DFT results

According to MACE-MPA-0 (machine-learned potential), purple gold (AuAl2) (under 2.5 GPa pressure) has a volume of 18 Å³ per atom. When AuAl2 (Fm-3m) at ambient pressure is measured, the volume is 18.00 Å³/atom (diffraction).